Simulation summary

[r2SCAN+rVV10] Cs2CuNbSe4 (cesium copper niobium selenide) (Fddd): atomic volume = 33 Å³ per atom; vs experiment: volume 33.39 Å³/atom (293 K, diffraction)
[PBE+D3] RuSe2 (ruthenium selenide) (Pa-3): atomic volume = 17 Å³ per atom; vs experiment: volume 17.41 Å³/atom (diffraction)
[rVV10] KSb (potassium antimonide) (P21/c): atomic volume = 38 Å³ per atom; vs experiment: volume 37.95 Å³/atom (diffraction)
[optB88-vdW] Hf2Au intermetallic (I4/mmm): atomic volume = 20 Å³ per atom; vs experiment: volume 20.19 Å³/atom (diffraction)
[PBE] Heusler GaFeCo2: atomic volume = 12 Å³ per atom; vs experiment: volume 11.80 Å³/atom (diffraction)
[B3LYP] Zn2MoO7Se (P21) (remark: it relaxed far from the starting structure): atomic volume = 16 Å³ per atom; vs experiment: volume 13.87 Å³/atom (293 K, diffraction)
[PBEsol] K2CuIn3Se6 (C2/c): atomic volume = 29 Å³ per atom; vs experiment: volume 28.88 Å³/atom (293 K, diffraction)
[r2SCAN+rVV10] Bi2Ba3TeO9 (P-3c1): atomic volume = 16 Å³ per atom; vs experiment: volume 16.41 Å³/atom (diffraction)
[revPBE+D3] cubic diamond (C): atomic volume = 6 Å³ per atom; vs experiment: volume 5.67 Å³/atom (diffraction)
[BEEF-vdW] L12-ordered Pt3Co: atomic volume = 15 Å³ per atom; vs experiment: volume 14.06 Å³/atom (diffraction)
[revPBE+D3] AlCl3 (aluminum chloride) (C2/m): atomic volume = 22 Å³ per atom; vs experiment: volume 22.09 Å³/atom (diffraction)
[r2SCAN] PrNi (Cmcm): atomic volume = 22 Å³ per atom; vs experiment: volume 22.06 Å³/atom (diffraction)
[PBEsol] GdAg2 intermetallic (I4/mmm): atomic volume = 21 Å³ per atom; vs experiment: volume 21.84 Å³/atom (diffraction)
[r2SCAN+rVV10] K2CeP2O8 (I41/amd): atomic volume = 16 Å³ per atom; vs experiment: volume 15.86 Å³/atom (diffraction)
[PBE] stannite SnCdCu2Se4 (I-42m): atomic volume = 25 Å³ per atom; vs experiment: volume 24.26 Å³/atom (diffraction)
[r2SCAN+rVV10] Pb2V2O11Se2 (P-1): atomic volume = 14 Å³ per atom; vs experiment: volume 14.04 Å³/atom (293 K, diffraction)
[BLYP] cotunnite-type CaH2 (Pnma): atomic volume = 12 Å³ per atom; vs experiment: volume 12.23 Å³/atom (293 K, diffraction)
[r2SCAN+rVV10] rock-salt LaSe (Fm-3m): atomic volume = 28 Å³ per atom; vs experiment: volume 27.65 Å³/atom (diffraction)
[r2SCAN0] skutterudite IrSb3: atomic volume = 25 Å³ per atom; vs experiment: volume 24.73 Å³/atom (diffraction)
[r2SCAN0] K3NaSn3Se8 (potassium sodium tin selenide) (P4/nbm): atomic volume = 31 Å³ per atom
[HSE06] rock salt VO: atomic volume = 10 Å³ per atom; vs experiment: volume 8.74 Å³/atom (diffraction)
[PBE] zinc blende InAs (F-43m): atomic volume = 30 Å³ per atom; vs experiment: volume 27.79 Å³/atom (diffraction)
[vdW-DF3-opt2] LaNiC2 (lanthanum nickel carbide) (Amm2): atomic volume = 14 Å³ per atom
[r2SCAN] pyrite-type OsS2 (Pa-3): atomic volume = 15 Å³ per atom; vs experiment: volume 14.79 Å³/atom (diffraction)